CuS2 [R-3m] by HISS => calculated bandgap energy 0.0 eV [measured: CuS2 (Pa-3): band gap = 0 eV (a metal, no gap)]
cubic BAs by HSE06@PBE => calculated bandgap energy 1.8 eV [measured: band gap = 1.8 eV (approximate value)]
FeNi3 [R-3m] by HSE06 hybrid DFT => calculated bandgap energy 0.0 eV
GaIn3N2As2(010) surface [Cm], film 5.7 angstroms in thickness by HSE06 hybrid DFT => calculated bandgap energy 1.3 eV
Ni5Cr(10-10) surface [P-62m], film 11.0 angstroms in thickness by HSE06 hybrid DFT => calculated bandgap energy 0.0 eV
Hf5C4N [I4/m] by HSE03 => calculated bandgap energy 0.0 eV
Pd2InAl, (110) film, about 9 Å thick, with Zn for the outermost Al by HSE06 hybrid DFT => calculated bandgap energy 0.0 eV
ordered In0.5Ga0.5Te [P-3m1], 2D slab, 1-layer slab by HISS => calculated bandgap energy 2.3 eV